[B3LYP] SnSi2O6 (C2), neutral Sn vacancy, 36-atom cell: calculated HOMO-LUMO energy gap ΔEHL = 3.141 eV, M_tot per cell = 4 Bohr magnetons, maximum spin magnetic moment on a single atom = 0.730 Bohr magnetons
[DFT-PBE] NiFe₇N₂ (P4/mmm, #123): net spin moment = 1.78 μ_B/atom
[PBEsol+D3(BJ)] BAs, neutral As-site vacancy in a sheet, 32-atom cell: ionisation energy = 5.00 eV
[DFT-PBEsol] ThCr2Si2-type SrCo₂P₂ (I4/mmm, #139), (101) surface plane, 7.1 Å film: mean distance to the closest neighbouring atom = 2.328 Å, height difference between the highest and lowest nuclei in the film = 6.013 Å, minimum interatomic distance = 2.104 Å
[DFT-PBE] In₃Ga₂AlP₆ (Pm, #6): Ga–neighbour distance averaged over the 4 closest atoms = 2.414 Å, In–neighbour distance averaged over the 4 closest atoms = 2.554 Å
[PBE+D3(BJ)] Hf3S5Se (R3): V/N = 22.0 Å^3/atom
[DFT (LDA)] GaP: V/N = 19.9 Å^3/atom; vs expt.: volume = 20.24 Å³/atom (diffraction)
[r²SCAN+rVV10] 6R-PbI₂, two-dimensional (2D) nanosheet, 1 layer: electron affinity χ = 3.67 eV
[DFT-PBEsol] FePd (P63/mmc): V/N = 13.2 Å^3/atom
[DFT (LDA)] Zr₂N (P4₂/mnm, #136) (remark: doubtful: it includes the strain energy of another functional's geometry): formation energy per atom = -1.68 eV atom⁻¹
[DFT-PBE] Sn₃SiGe₂C₆ (Cm, #8): static dielectric constant ε0 = 12.8
[DFT-PBEsol] SnSi₅ (P2₁/m, #11): V/N = 22.1 Å^3/atom
[DFT-PBEsol] MgZnO₂ (Cmmm, #65), (010) surface plane, 11.8 Å film (remark: doubtful: it includes the strain energy of another functional's geometry): specific surface energy = 3.32 J m-2
[DFT (LDA)] SrCuO₂ (Cmcm, #63), (001) surface plane, 6.0 Å film: WF = 3.54 eV
[MACE-MPA-0 (machine-learned potential)] In₄Ga₂P₃Sb₂As (Cm, #8): K0 = 55 GPa
[DFT (LDA)] Janus PtSSe, two-dimensional (2D) nanosheet, 3 layers (remark: doubtful): D(E) averaged from about 0.2 eV below to about 0.2 eV above EF = 0.171 states/eV per atom